compound & symmetry & case & experiment & functional & remark & volume [Å³ per atom] \\
\hline
trigonal Pb$_6$SeS$_2$Te$_3$ & P31m & - & - & SevenNet-0 (machine-learned potential) & - & 40.5 \\
cubic TlSnF$_3$ & Pm$\bar{3}$m & - & - & DFT-PBEsol & - & 19.9 \\
κ-Fe$_3$AlC & - & - & - & DFT-PBEsol & - & 10.4 \\
tetragonal Ti$_4$CN & I$\bar{4}$m2 & uniaxial strain ∥ [100]: -1% & - & DFT-PBEsol & - & 12.6 \\
monoclinic In$_3$Cu$_5$O$_4$ & Cm & pressurized to 6 GPa & - & DFT-r2SCAN & - & 14.8 \\
AlB3N2P2 & Pmm2 & - & - & GFN1-xTB (tight binding) & - & 14.4 \\
WRu4Ir & Amm2 & -1.2% uniaxial strain along [100] & - & revTPSS & - & 13.7 \\
orthorhombic Si$_4$C$_3$Ge & Amm2 & uniaxial strain ∥ [010]: +0.8% & - & DFT-PBEsol & - & 12.6 \\
hcp Fe & P6$_3$/mmc & - & Fe (Im-3m): volume 11.76 Å³/atom (298 K, diffraction) & EAM (force field) & - & 11.7 \\
TaWCu6 & P-6m2 & - & - & DFT-PBEsol & - & 12.8 \\
hexagonal HoCo₃Ga₂ & P6/mmm, #191 & - & - & DFT-PBE & - & 14.8 \\
tetragonal TaWC$_2$ & P4/mmm & - & - & PET-OMAD-S (machine-learned potential) & - & 10.6 \\
Sn5S2Se3 & R-3m & - & - & CHGNet 0.3.0 (machine-learned potential) & - & 26.7 \\
orthorhombic SnGe & I2$_1$2$_1$2$_1$ & -0.8% isotropic strain within the (001) plane & - & GFN1-xTB (tight binding) & - & 28.0 \\
orthorhombic AuSn$_8$Sb & C222 & +1.5% isotropic strain within the (010) plane & - & BLYP & doubtful: it relaxed to a cell whose proportions differ from the given one's by over 8% & 31.5 \\
triclinic SnGeBi$_2$Te$_5$ & P1 & P1 ordered phase, 44% dissimilar pairs & - & DFT-PBE & - & 35.5 \\
RuCo2NiSi8 & R3m & at 5 GPa & - & GFN1-xTB (tight binding) & - & 14.1 \\
hexagonal CaPt$_5$ & P6/mmm & +2% isotropic strain within the (11$\bar{2}$0) plane & - & DFT-PBEsol & - & 18.2 \\
trigonal Lu$_2$Bi$_2$AsCl & P3m1 & - & - & PBE+D3(BJ) & - & 27.4 \\
monoclinic Y$_2$GeSiO$_7$ & Cm & uniaxial strain ∥ [001]: -1.5% & - & DFT-PBE & - & 13.9 \\
Na3LiS4 & P-3m1 & +1.2% biaxial strain in the (0001) plane & - & DFT (LDA) & - & 19.6 \\
Sb3N5 & Cmcm & +1.2% uniaxial strain along [001] & - & DFT-PBEsol & - & 13.8 \\
SnCdS2 & P4/mmm & +3% uniaxial strain along [100] & - & DFT-r2SCAN & - & 22.5 \\
Cs2SnI6 & Fm-3m & +2% uniaxial strain along [001] & unstrained Cs2SnI6 (Fm-3m): volume 43.67 Å³/atom (293 K, diffraction) & DFT-PBEsol & - & 43.1 \\
monoclinic Pb$_4$SSe$_2$Te & C2/m & uniaxial strain ∥ [010]: -1% & - & DFT-PBE & - & 30.6 \\
hexagonal Mg$_2$GdCu$_9$ & P6$_3$/mmc & - & - & PBE+U & - & 14.9 \\
trigonal Pt$_2$Pd & P$\bar{3}$m1 & - & - & SevenNet-l3i5 (machine-learned potential) & - & 15.6 \\
tetragonal FePd$_3$Ni$_3$Al & P$\bar{4}$m2 & - & - & PET-OMat-S (machine-learned potential) & - & 13.0 \\
T2-V$_5$B$_2$Si & - & - & volume 11.38 Å³/atom (diffraction) & PET-OMat-S (machine-learned potential) & - & 11.2 \\
Heusler Ni2MnSb & Fm-3m & - & volume 13.50 Å³/atom (diffraction) & PET-OMat-S (machine-learned potential) & - & 13.8 \\
Sn2GeSeTe2 & P3m1 & +1% biaxial strain in the (0001) plane & - & DFT (LDA) & - & 27.8 \\
Hg2AsI & R3m & - & - & PET-MAD-S 1.6 (machine-learned potential) & - & 34.3 \\